With r2SCAN meta-GGA, we obtain for RuPt4 in R-3m, #166 a DOS within ~0.2 eV of EF of 1.327 states/eV per atom. Calculations on ZrSn2S2Se4 in P-3m1, #164 with r2SCAN meta-GGA (remark: doubtful: it includes the strain energy of another functional's geometry) yield an E_form of -0.83 eV/atom. With GFN1-xTB (tight binding), we obtain for PbTe in P63/mmc (-2.4% biaxial strain in the (11-20) plane) (remark: without LO-TO splitting) an ω_max(Γ) of 164 cm⁻¹. Measurements on unstrained PbTe (rocksalt, Fm-3m) find a highest zone-centre phonon of 31.46 cm⁻¹ (296 K, inelastic neutron scattering). Calculations on Mo4C3Si in Pmm2, #25 with MS-PBEl yield an E_form of 0.13 eV/atom. With PET-OMat-S (machine-learned potential), we obtain for Zn8SeTe7 in P3m1, #156 (remark: without LO-TO splitting) an ω_max(Γ) of 207 cm⁻¹. With r2SCAN meta-GGA, we obtain for AgCu2PS4 in Pmn2_1, #31 (uniaxial strain ε = +0.8% along [010]) (remark: without LO-TO splitting) an ω_max(Γ) of 500 cm⁻¹. Calculations on B4 magnesium selenide (uniaxial strain ε = +2.25% along [1-100]) with HSE06 hybrid DFT yield a theoretical Eg^dir of 3.550 eV, a strain energy of 2.025 meV/atom and a σ (uniaxial, tension positive) of 1.109 GPa. In the lab, unstrained MgSe (zinc blende, F-43m) shows a band gap of 4.05 eV (300 K). Calculations on ZrSi2 (zirconium disilicide) in Cmcm, #63 with r2SCAN meta-GGA (remark: without LO-TO splitting) yield an ω_max(Γ) of 454 cm⁻¹. With DFT (PBEsol), we obtain for Sc4Au4SnGe3 in P-43m a directionally averaged lattice thermal conductivity κL at 300 K of 11.22 W/m·K and an isotropic average of the lattice thermal conductivity tensor at 300 K in the absence of isotopic disorder of 11.29 W/m·K. With r2SCAN meta-GGA, we obtain for IrRuPt2O8 in Immm, #71 a mass density of 10.43 g cm⁻³, a mean nearest-neighbour (NN) spacing of 1.969 Å, a cell length a of 6.312 Å, a b-axis lattice constant of 6.384 Å, a c-axis lattice parameter of 6.409 Å and a mean separation ⟨d⟩ between ruthenium and its 6 closest neighbors of 1.976 Å. Calculations on Ti3MoSi2 in P4/mmm with mBEEF yield an E_form of -0.40 eV/atom. With r²SCAN+D3(BJ), we obtain for HfTiSe2Te2 in P2/m (-2% uniaxial strain along [010]) an atomic volume of 26.3 Å3/atom.